- InSb (indium(III) antimonide), -2% uniaxial strain along [001]: PET-OMat-S (machine-learned potential) (remark: without LO-TO splitting) highest zone-center phonon frequency 162 cm⁻¹ [observed: unstrained InSb (zinc blende, F-43m): highest zone-centre phonon = 180 cm⁻¹ (Raman spectroscopy)]